* SnSeS, 2D sheet, +3% biaxial strain in its plane: PBEsol valence band maximum below the vacuum level 6.51 eV
* Ga₃In₉Se₆TeS₅ [#157], -1% biaxial strain in the (0001) plane: PBE0@PBE calculated E_g (direct) 2.159 eV
* beta-trilithium antimonide, -1.2% biaxial strain in the (111) plane: PBE lattice parameter a 6.499 Å, crystallographic density D_x 3.450 g/cm³, avg. NN distance r_NN 2.806 Å, minimum first-shell coordination distance d_min of Li 2.806 Å, maximum first-shell bond length around lithium 2.839 Å, lattice strain Δd/d_0 of the (111) planes 0.029 %; vs experimental value: unstrained Li3Sb (Fm-3m): a = 6.572 Å (powder); unstrained Li3Sb (β, Fm-3m): density 3.34 g/cm³ (X-ray density)
* Al₃Ga₂P₅ [#119], at 4.5 GPa: PBE average volume per atom 19.8 Å3/atom
* TiF (titanium(I) fluoride) [#131], at 10 GPa: LDA average volume per atom 12.1 Å3/atom
* Sn₃CdO₄, 2D sheet: HSE06@PBE (remark: doubtful) electron affinity 2.49 eV
* AgCo [#166], spins alternating (10-11) planes: WC near-Fermi-level density of states (DOS, window half-width ≈ 0.4 eV) 1.541 states/eV per atom, maximum atom-resolved spin moment 1.564 μB, energy relative to the ferromagnetically initialized state 182.9 meV per Co atom
* In₄Au [#68], -2% biaxial strain in the (010) plane: vdW-DF2 (remark: doubtful) E_strain 3.099 meV/atom
* YScAs2 [P4/mmm]: LDA lowest zone-center optical phonon frequency (negative if imaginary) 100.9 cm⁻¹
* ZrHf₃O₈ [#25]: HSE06@PBE calculated band gap 6.39 eV
* CaKCO₃F [#187], -2% biaxial strain in the (0001) plane: HSE06@PBE calculated E_g (direct) 6.230 eV
* antifluorite dimagnesium stannide, at 6 GPa: r2SCAN average volume per atom 23.1 Å3/atom; vs experimental value: Mg2Sn (Fm-3m) at ambient pressure: volume 25.73 Å³/atom (diffraction)